First-principles data

rVV10 run on Fe4InTi (F-43m, No. 216), W-for-Ti substitution, 1 in 4 (remark: doubtful) finished: average DOS within approximately ±0.4 eV of the Fermi level = 0.843 states/eV per atom, spin polarization near EF = -3.07 %, total magnetization of the cell = 25.59 μ_B, maximum atom-resolved spin moment = 1.886 μ_B
r2SCAN+SOC run on Au5SnY6 (Cmmm, No. 65) finished: average DOS within approximately ±0.4 eV of the Fermi level = 0.584 states/eV per atom
DFT (r2SCAN) run on MgRu2Ta (Fm-3m, No. 225), (110) facet, 4.4 Å film finished: avg. NN distance rNN = 2.535 Å, extent of the slab's atomic coordinates along the surface normal = 2.918 Å, shortest interatomic distance = 2.459 Å
optB86b-vdW run on ordered Sr0.5Ca0.5AuSn (P-3m1, No. 164) finished: average DOS within approximately ±0.2 eV of the Fermi level = 0.317 states/eV per atom
PBEsol+DMFT run on MnCl2Br2 (P-1) finished: max. long-lived d moment (PM state) = 3.279 μ_B, largest unscreened (instantaneous) d-shell local moment = 3.486 μ_B
DFT (r2SCAN) run on Cu3Au-type InPt3, Nb-for-In substitution, 1 in 8 finished: average DOS within approximately ±0.4 eV of the Fermi level = 0.585 states/eV per atom
DFT (r2SCAN) run on Fe6V7 (R-3m, No. 166), (10-11) facet, 8.0 Å film (remark: doubtful) finished: surface formation energy = 2.75 J m-2
DFT-LDA run on Zn2CdS3 (Cmc21), (110) surface, 17.5 Å film finished: electron affinity = 4.29 eV
SevenNet-0 (machine-learned potential) run on ordered CaGe0.5Si0.5N2 (I-4, No. 82), B-for-Si substitution, 1 in 4 finished: substitutional energy = 1.92 eV
DFT (PBEsol) run on Ag7Pt5 (Pm, No. 6), neutral Ag vacancy (site 6 of 7), 36-atom cell, Ag-rich finished: formation enthalpy = 1.33 eV
DFT (PBEsol) run on CaLa2Ir (R-3m), (11-20) surface, 8.3 Å film finished: avg. NN distance rNN = 2.982 Å, extent of the slab's atomic coordinates along the surface normal = 6.104 Å, shortest interatomic distance = 2.695 Å
hybrid DFT (HSE06) run on alpha-PbO2-type O2Ti finished: calculated largest eigenvalue gap in the neighborhood of the Fermi level = 4.190 eV, calculated highest occupied to lowest unoccupied eigenvalue gap = 4.190 eV; vs lab value: O2Ti (Pbcn): band gap = 3.18 eV (powder, nanostructure, valence-loss EELS and UV-VIS diffuse reflectance)
WC run on HfSn2SiO8 (Immm) finished: hole effective mass mh* harmonically averaged over directions = 1.637 m_0
r2SCAN+rVV10 run on BeCd3S4 (P-43m, No. 215), Sb-for-S substitution, 1 in 16 (remark: doubtful: it includes the strain energy of another functional's geometry) finished: substitutional energy = 3.31 eV
DFT (r2SCAN) run on In3NP2 (Imm2, No. 44) finished: heat of formation = -0.19 eV per atom
WC run on AuIn3Mg12 (P4/mmm, No. 123), Tl-for-In substitution (site 1 of 2), 1 in 6 finished: average DOS within approximately ±0.4 eV of the Fermi level = 0.423 states/eV per atom
hybrid DFT (HSE06) run on Ag3CuF8 (R-3m, No. 166), Au-for-Cu substitution, 1 in 4 finished: calculated largest eigenvalue gap in the neighborhood of the Fermi level = 0.254 eV, calculated highest occupied to lowest unoccupied eigenvalue gap = 0.055 eV, total magnetization of the cell = 0.000 μ_B, maximum atom-resolved spin moment = 1.246 μ_B
PET-OMat-S (machine-learned potential) run on epsilon-FeSi-type NiSi, vanadium-for-Ni substitution, 1 in 16 finished: substitutional energy = -0.70 eV
r2SCAN+rVV10 run on VMnAl2 (F-43m), (110) surface, 8.3 Å film (remark: doubtful) finished: vacuum work function = 4.46 eV
r2SCAN+rVV10 run on K3Ta2NbO9 (Cmmm), Ti substituting for Nb, 1 in 4 (remark: doubtful: the moment doesn't fit the electron count, so bands are partly filled on this k-mesh) finished: total magnetization of the cell = 0.882 μ_B, maximum atom-resolved spin moment = 0.045 μ_B
HISS run on NaCd2InS4 (I-42m), (100) surface, 9.0 Å film finished: E_vac − E_VBM = 6.87 eV
DFT (PBEsol) run on Au6BiSn3 (Cmc2_1, No. 36) (remark: without LO-TO splitting) finished: highest optical phonon frequency at Γ = 161 1/cm
DFT (r2SCAN) run on BMg2N3Zn (P6_3/mmc, No. 194), neutral B vacancy, 42-atom cell finished: total magnetization of the cell = 1 μ_B, maximum atom-resolved spin moment = 0.273 μ_B
DFT (r2SCAN) run on AlBa3O9Sb2 (P-3m1, No. 164), C-for-O substitution (next to 2 Sb), 1 in 18 finished: average DOS within approximately ±0.4 eV of the Fermi level = 0.114 states/eV per atom
rVV10 run on AgC4NH3I (P-1), neutral C vacancy (site 4 of 4), 60-atom cell finished: calculated largest eigenvalue gap in the neighborhood of the Fermi level = 1.106 eV, calculated highest occupied to lowest unoccupied eigenvalue gap = 1.106 eV; vs lab value: undoped AgC4NH3I (P-1): optical gap = 2.92 eV (powder, diffuse reflectance)
DFT-LDA run on luzonite AsCu3S4 finished: average DOS within approximately ±0.4 eV of the Fermi level = 0.259 states/eV per atom
DFT (r2SCAN) run on Co3PdPtNi3 (Fmmm) finished: average volume per atom = 12.0 Å³/atom
DFT (r2SCAN) run on ordered Ga2Se0.5S1.5Te (Cm, No. 8) finished: heat of formation = -0.68 eV per atom
DFT (r2SCAN) run on AlHf2Si2 (Immm, No. 71), neutral Si vacancy, 30-atom cell finished: mean radial shift ⟨Δr⟩ of the defect's first neighbours (negative if inward) = -0.084 Å, largest host-atom relaxation distance = 0.361 Å
HSE06+D3(BJ) run on ordered HgSe0.5S0.5 (P2_1/m, No. 11) (remark: doubtful) finished: hole effective mass mh* harmonically averaged over directions = 0.696 m_0
HSE12s run on SiTa2 (Pnma, No. 62), (100) facet, 6.7 Å film finished: calculated energy band gap = 0.00 eV; vs lab value: bulk SiTa2 (I4/mcm): band gap = 0 eV (metallic, no gap)
MACE-MPA-0 (machine-learned potential) run on InSnY (P3m1, No. 156) finished: C44 = 36.20 GPa, Poisson's ratio (Voigt–Reuss–Hill average) = 0.300, polycrystalline longitudinal sound velocity = 3.733 km s⁻¹, polycrystalline transverse sound velocity = 1.996 km s⁻¹, Debye temperature derived from elastic moduli = 220.2 K